Simulation summary

LiMoO2 (P-1, #2) (temperature: 900, bands: hse06, carriers: electrons, doping: 19) was studied in AMSET without the carriers' screening of phonons (r²SCAN's bands fitted to HSE06's, with spin-orbit coupling), where its Seebeck coefficient with 10¹⁹ electrons per cm³ at 900 K by AMSET equals -582 μV/K, its peak power factor with electrons at 900 K by AMSET equals 13.6 μW/(cm K²), its peak power factor with electrons at 900 K by AMSET along the best axis equals 30.7 μW/(cm K²), its ratio of the best axis's peak power factor with electrons at 900 K by AMSET to the worst axis's at that doping equals 100.3 and its peak figure of merit with electrons at 900 K for an assumed lattice equals 0.89. PbTeO3 (P21/c, #14) was studied in r2SCAN, where its volume equals 18.5 Å³ per atom. Experimentally, PbTeO3 (C2/c) has a volume of 17.46 Å³/atom (295 K, diffraction). The (100) surface of MgGeTeO6 (P42nm) was studied in r2SCAN, where its ionization potential equals 8.24 eV. DyFe3Te4 (C2/m, #12) was studied in r2SCAN, where its formation energy equals -0.39 eV per atom. Bi2O3 (R-3c, #167) was studied in DD-r²SCANH with spin-orbit coupling, where its calculated band gap equals 3.44 eV. Experiment gives Bi2O3 (cubic) a band gap of 2.9 eV (300 K, approximate). Within r2SCAN, Zn3SbI3 (Pmn21, #31) is found to have a volume of 34.4 Å³ per atom. The (100) surface of cubic GeTe (Fm-3m) was studied in r²SCAN+rVV10, where its surface energy equals 0.36 J/m². Within r²SCAN+DMFT at 600 K, AgNi2PdO4 (C2/m) (double counting: following, bands: r2scan, kelvin: 600) is found to have a resistivity's change with a tenth of the assumed scattering rate of 29 % and a paramagnet's electronic thermal conductivity at 600 K by DMFT of 10.8 W/(m K).